Calculations on α-strontium orthophosphate with revPBE yield an average volume per atom of 14 A^3/atom. Measurements on it find a volume of 12.69 Å³/atom (diffraction).
With DFT (r2SCAN), we obtain for K₂Mo₃O₁₀ (potassium trimolybdate) (space group C2/c, #15) a ΔEf of -2.2 eV per atom.
Calculations on α-magnesium antimonide (on the r2SCAN+rVV10 structure) with G0W0 from r²SCAN yield a calculated Eg^dir of 2.14 eV.
Calculations on scheelite-type gadolinium lithium fluoride with RPBE yield a m_spin(Gd) of 6.84 μB.
With rev-vdW-DF2, we obtain for Cr₅B₃ (space group I4/mcm, #140) an a-axis lattice constant of 5.414 Å and a c-axis lattice parameter of 9.910 Å. Experimentally, it has a = 5.46 Å (Cr5B3 type).
Calculations on Co₂Al₅ (space group P6₃/mmc, #194) with AM05 yield an a-axis lattice constant of 7.602 Å and a c-axis lattice parameter of 7.519 Å. Measurements on it find a = 7.656, c = 7.593 Å (D8_11).
With PBEsol, Reuss's bound at 300 K, on the crystal relaxed again in that, we obtain for alpha-MoSi2 (space group I4/mmm) a bulk modulus B0 of 212 GPa. As measured, it has a bulk modulus of 191.8 GPa (tetragonal, sample density 5.991 g/cm3, about 96% dense).
With rev-vdW-DF2, we obtain for CsCl-type YRh an average volume per atom of 20 A^3/atom. In experiments on YRh (Pm-3m), the volume is 19.77 Å³/atom (diffraction).
With DFT (r2SCAN), we obtain for AgPd(IO₃)₃ (space group P-1, #2) a ΔEf of -0.3 eV per atom.
Calculations on CuSe3Br (space group Pmna) with r²SCAN+D3 yield a ΔEf of -0.2 eV per atom.
Calculations on Be₄B (tetraberyllium boride) (space group P4/nmm, #129) with optB86b-vdW yield an elastic tensor component C33 of 303 GPa, an elastic tensor component C44 of 173 GPa and an elastic tensor component C66 of 106 GPa.
With BLYP, we obtain for Os (osmium) (space group P6₃/mmc, #194) an average volume per atom of 15 A^3/atom. Experimentally, it has a volume of 13.99 Å³/atom (diffraction).
With PBE0, we obtain for bixbyite gadolinia (on the r2SCAN structure) a calculated energy band gap of 5.9 eV. When it is measured, the band gap is 5.3 eV (approximate).
With rev-vdW-DF2, we obtain for NaCaB₅O₆(OH)₆·5H₂O (space group P-1, #2) a ΔEf of -1.7 eV per atom.
Calculations on fluorite zirconium dioxide with HSEsol yield a calculated energy band gap of 5.0 eV. In experiments on it, the band gap is 5.8 eV (cubic fluorite, indirect).
With CAM-B3LYP, we obtain for Cs₂ZnSn₃Se₈ (space group P2₁2₁2₁, #19) (on the r2SCAN+rVV10 structure) a calculated energy band gap of 4.5 eV. When Cs2ZnSn3Se8 (P212121) is measured, the band gap is 2.12 eV (orthorhombic).